DFT results

With r²SCAN+D3(BJ)-ATM, we obtain for Ga2GeSiO7 [Cm] (remark: doubtful) a direction-averaged hole mass m_h (harmonic mean) of 2.109 m_0. Calculations on ordered BaZr0.5Ti0.5O3 [P4/mmm] with SevenNet-0 (machine-learned potential) yield a lowest ω_opt(Γ) (< 0 if imaginary) of -306.5 cm-1. Calculations on SrAl2ZrO6 [R32] with DFT (LDA) (remark: doubtful: it includes the strain energy of another functional's geometry) yield a formation energy per atom of -3.38 eV per atom. With DFT-PBEsol, we obtain for the zirconium titanium platinum silicide Zr2TiPtSi4 [Pm] (-3% biaxial strain in the (001) plane) an E(ε) − E(0) of 15.98 meV per atom and a direction-averaged in-plane stress σ_ip (positive for tension) of -5.688 GPa. Calculations on CrMnP2S6 [C2] (+1.5% biaxial strain in the (001) plane, other dimensions held) with DFT (LDA) yield a maximum spin magnetic moment on a single atom of 3.790 Bohr magnetons. With DFT-PBEsol, we obtain for the lithium magnesium manganese oxide LiMg6MnO8 [P4/mmm] an average DOS within approximately ±0.4 eV of the Fermi level of 0.046 states/eV per atom and a maximum spin magnetic moment on a single atom of 3.165 Bohr magnetons. Calculations on ordered Sn0.1Si0.4Ge0.5 [Cm] with GFN1-xTB (tight binding) yield a direction-averaged hole mass m_h (harmonic mean) of 0.180 m_0. Experiment gives unstrained SnO2 (rutile (cassiterite), P42/mnm) a highest zone-centre phonon of 773 cm⁻¹ (Raman). Calculations on rutile tin dioxide (+3% biaxial strain in the (001) plane, other dimensions held) with PET-OMat-S (machine-learned potential) (remark: without LO-TO splitting) yield a top zone-centre optical mode of 636 cm-1. Calculations on ordered Mg0.5Zn0.5O [P3m1] (P3m1 order with 17% unlike pairs) with optB88-vdW yield an energy relative to the P3m1 ordering with 33% unlike pairs of 1.929 meV per atom. Calculations on Au3AlGa2S3Se3 [Cm] with rVV10 yield a volume of 23.3 A^3/atom. In the lab, MnPd2Sb (Fm-3m) shows an ordered moment of 4.4 μB (for Mn, magnetic and neutron diffraction study). With DFT-PBEsol, we obtain for Heusler MnPd2Sb [Fm-3m] an average DOS within approximately ±0.4 eV of the Fermi level of 0.449 states/eV per atom, a spin polarization P close to the Fermi level of -9.91 % and a maximum spin magnetic moment on a single atom of 4.046 Bohr magnetons. Calculations on the europium strontium vanadium oxide EuSrVO4 [I4mm] (-2% uniaxial strain along [100]) with DFT-PBEsol (remark: doubtful) yield an average DOS within approximately ±0.2 eV of the Fermi level of 0.768 states/eV per atom and a spin polarization P close to the Fermi level of 90.45 %. In experiments on LiTaO3 (R3c), the volume is 10.56 Å³/atom (diffraction). With DFT-PBEsol, we obtain for LiTaO3 (lithium tantalate) [P4/mbm] a volume of 11.3 A^3/atom. Calculations on the lead zinc oxide PbZnO2 [P3m1] (at 0.5 GPa) with HSE06@PBE yield a calculated electronic band gap of 1.79 eV. Calculations on InB3N2P2 [P-6m2] with rev-vdW-DF2 yield a volume of 15.1 A^3/atom. Calculations on FeB3N4 [P-6m2] with vdW-DF-cx yield a volume of 9.7 A^3/atom. Calculations on ordered Mg0.4Zn0.6O [Imm2] with rigid-ion Morse (force field) yield a volume of 11.8 A^3/atom. With DFT-PBEsol, we obtain for ordered In0.5Al0.5Sb [P3m1] a calculated electronic band gap of 0.41 eV. With DFT-PBE, we obtain for ordered Ba0.5Sr0.5Bi3 [P4/mmm] (remark: without LO-TO splitting) a top zone-centre optical mode of 110 cm-1. In the lab, Fe4CoB2P (alloy, tetragonal Cr5B3 type, I4/mcm) shows a saturation moment per atom of 0.8387 μB (5 K, SQUID magnetometry). Calculations on Fe4CoB2P [I4/mcm] with DFT-PBE yield a magnetization M of 0.83 μB per atom. Calculations on the lanthanum gold antimonide LaAuSb2 [P4/nmm] with DFT-r2SCAN yield a C33 of 91.36 GPa, a C44 of 18.30 GPa, a Poisson's ratio from the Hill-averaged bulk and shear moduli of 0.337, a v_L (polycrystal) of 3.413 km s⁻¹, a polycrystalline transverse sound velocity of 1.692 km s⁻¹ and a Debye characteristic temperature from elastic data of 189.7 K. Calculations on a free-standing 2D crystal of TiSTe (+1% uniaxial strain along a shortest lattice vector) with DFT-PBE yield a calculated electronic band gap of 0.00 eV. Calculations on CrMoCN [R3m] with revPBE (remark: doubtful: it includes the strain energy of another functional's geometry) yield a formation energy per atom of -0.14 eV per atom. Calculations on LuAlO3 [P63/mmc] (-1% biaxial strain in the (10-10) plane) with DFT-r2SCAN yield a volume of 11.2 A^3/atom. In experiments on PbTiO3 (P4mm) at ambient pressure, the volume is 12.68 Å³/atom (298 K, diffraction). With DFT-r2SCAN, we obtain for PbTiO3 (lead titanate) [Pm-3m] (at 20 GPa) a volume of 11.2 A^3/atom. Calculations on LaAgHf2O6 [P4/mmm] (at 8 GPa) with HSE06@PBE yield a calculated electronic band gap of 3.07 eV. With GFN1-xTB (tight binding), we obtain for intermetallic W7Re [C2/m] (remark: without LO-TO splitting) a top zone-centre optical mode of 228 cm-1. In the lab, unstrained HfC (Fm-3m) shows a bulk modulus of 241 GPa (298 K). With PET-OMAD-S (machine-learned potential), we obtain for HfC (hafnium carbide) [Fm-3m] (on the lattice of HfN) an incompressibility of 308 GPa. With DFT-r2SCAN, we obtain for Pb6S5Se [C2/m] a minimum first-shell distance around Pb of 2.962 Å and a longest Pb bond length in the first coordination shell of 3.052 Å. Calculations on thortveitite-type indium germanate (-1% uniaxial strain along [010]) with DFT-PBEsol yield a lowest ω_opt(Γ) (< 0 if imaginary) of -52.90 cm-1, an average high-frequency dielectric constant of 3.940 and an orientationally averaged refractive index in the long-wavelength limit of 1.985. With DFT-r2SCAN, we obtain for Al2AsSb [P3m1] a modulus of rigidity (Hill average) of 36.48 GPa, an E_VRH of 91.93 GPa, a C11 of 116.3 GPa, a C12 of 41.36 GPa and a C13 of 30.16 GPa. With DFT-r2SCAN, we obtain for BiSc2InN4 [P4/mmm] (remark: doubtful: it includes the strain energy of another functional's geometry) a formation energy per atom of -0.71 eV per atom.